We ran HISS on β-Mg2V2O7 (under uniaxial strain of +0.5% in the [010] direction) (remark: doubtful: the cell isn't fully relaxed) and found that its V/N is 12.0 A^3/atom. As measured, unstrained Mg2V2O7 (P-1) has a volume of 12.13 Å³/atom (diffraction). When Mg2InN (R-3m) is calculated with BEEF-vdW, the V/N is 17.5 A^3/atom.